Computed values

Formula & Space group & System & Method & Remark & Theoretical smallest direct gap [eV] & expt. \\
\hline
Al2SeS & Pmn21 & -0.5% uniaxial strain along [001] & HSE06@PBE & - & 2.434 & - \\
MgPb2TeO6 & Fm-3m & +1% biaxial strain in the (001) plane, other dimensions held & HSE06@PBE & - & 3.789 & - \\
TiSiO4 & P2 & -0.8% uniaxial strain along [010] & HSE06 & - & 5.804 & - \\
ordered W$_{0.5}$Mo$_{0.5}$S$_{2}$ & P-6m2 & +2.4% axial strain in the [0001] direction & optB88-vdW & - & 1.461 & unstrained W0.5Mo0.5S2 (alloy, P63/mmc): smallest direct gap = 1.86 eV (300 K, A exciton transition energy, exciton binding not added) \\
pilsenite (Bi$_{4}$Te$_{3}$) & R-3m & - & LDA & doubtful: the gap is so narrow that the bands may be crossed or inverted & 0.021 & - \\
kesterite-type CZGSe & - & -2.25% equibiaxial strain in (001), other strain components zero & PBE & - & 0.274 & unstrained Cu2ZnGeSe4 (I-4): band gap = 1.38 eV (powder, diffuse reflectance) \\
AlInO$_{3}$ & R-3c & - & PW91 & - & 2.197 & - \\
WTeO$_{6}$ & P4/mmm & - & GW (G0W0@PBE) & - & 2.701 & - \\